Simulation summary

ZrO₂ (zirconium oxide), film, in (101) orientation,, film thickness ~15 Å / HSE06@PBE / electron affinity (EA): 2.28 eV
NiCoTiSi₆ (P3m1), neutral Co on the Si site (next to 3 Co, 6 Si and 1 Ti), 36 atoms/cell / PBEsol / average outward relaxation of the first-neighbor shell around the defect: -0.025 angstrom / largest atomic shift in the host crystal: 0.074 angstrom
Al5Sb2P2As (C2) / PBE / ρ_calc: 3.458 g cm⁻³ / nearest-neighbor distance averaged over all atoms: 2.463 angstrom / cell length a: 13.01 angstrom / cell length b: 5.834 angstrom / unit cell dimension c: 9.206 angstrom / lattice parameter β (conventional cell): 134.9 deg
Si₂GeSn (P3m1), (11-20)-oriented surface, 4.1-Å-thick slab passivated with hydrogen / r²SCAN / ionization energy: 5.61 eV
Cu3VSe2S2 (Cmm2) / PET-OMat-S (machine-learned potential) / V/N: 20.9 A^3/atom
CuCrO2 (C2/m) / PBEsol / largest on-site spin moment: 2.661 μB [measured: CuCrO2 (R-3m): ordered moment 2.8 μB (single crystal, for Cr, 5 K, neutron diffraction)]
Cd₄S₃Se (R-3m), Br substituting for S (site 2 of 2), 1 of 12 replaced / SevenNet-l3i5 (machine-learned potential) / substitution energy E_sub: -0.20 eV
Co₂Mg (P6₃/mmc), Ni substituting for Co (site 2 of 2), 1 of 24 replaced / MACE-MPA-0 (machine-learned potential) / substitution energy E_sub: -0.23 eV
AlHf (P4/mmm), Nb substituting for Hf, 25% Nb doping / r²SCAN / cell length a: 2.945 angstrom / unit cell dimension c: 4.155 angstrom / average nearest-neighbor distance at the 12-coordinate dopant site: 2.942 angstrom / change in average atomic volume: -2.765 %
beta-gallia / PBEsol (remark: doubtful: it includes the strain energy of another functional's geometry) / E_f: -1.88 eV per atom [measured: formation enthalpy -260.3 kcal/mol, or -2.258 eV/atom (β, 298 K)]
ZnHf₄Si (I422), (100)-oriented surface, t_film = 9.9 Å / PBE / nearest-neighbor distance averaged over all atoms: 2.716 angstrom / geometric slab thickness excluding atomic radii: 8.251 angstrom / separation of the closest pair of atoms: 2.631 angstrom
GeSi2 (P3m1), As substituting for Si (next to 4 Si), 1 in 16 / MS2 (remark: doubtful: it includes the strain energy of another functional's geometry) / substitution energy E_sub: 0.66 eV
Mo₂SSe₃ (P3m1), Fe substituting for Mo (next to 6 Se), 1 of 8 replaced / PBE0 / largest on-site spin moment: 3.052 μB
Hf4TaC5 (I4/m), Cl substituting for C (next to 4 Hf and 2 Ta), 5% Cl / PBEsol / D(E) averaged from about 0.4 eV below to about 0.4 eV above E_F: 0.190 states/eV per atom
CdI2, S substituting for I in a sheet, under +1% of biaxial strain in its plane, 7.14% S / LDA / electron affinity (EA): 6.37 eV
Hg₂Cd₂SeTe₃ (R3m), neutral Te on the Hg site (next to 3 Se and 1 Te), 32-atom supercell, referenced to the pure elements / r²SCAN / formation energy: 1.66 eV
MoSTe (P-3m1), Se substituting for Te, 1 in 8 / PET-MAD-S 1.6+D3(BJ) (machine-learned potential) / substitution energy E_sub: -0.85 eV
Bi₅Si₃ (Pm-3m) / MS2 (remark: doubtful: it includes the strain energy of another functional's geometry) / E_f: 0.51 eV per atom
AlGaNP (P222₁) / PET-OMAD-S (machine-learned potential) / V/N: 15.1 A^3/atom
delta-WN (P-6m2), (11-20) surface, 4.3 Å film / LDA (remark: doubtful: it includes the strain energy of another functional's geometry) / surface energy γ: 2.63 J m⁻²
BiSbSe₃ (R3m), free-standing 2D crystal, 3-layer slab / PBE+D3 (remark: doubtful) / electron affinity (EA): 5.09 eV
FeRbS₂ (C2/c) / PBEsol / net magnetization: 0.25 μ_B/atom
ilmenite sodium metaantimonate (R-3) / MACE-MPA-0 (machine-learned potential) / V/N: 13.4 A^3/atom [measured: volume 12.92 Å³/atom (diffraction)]
diamond cubic elemental silicon (Fd-3m), (001)-oriented surface, 9.6-Å-thick slab passivated with hydrogen / HSE06 / theoretical energy gap: 2.02 eV [measured: bulk Si (cubic, Fd-3m): band gap 1.12 eV (298 K)]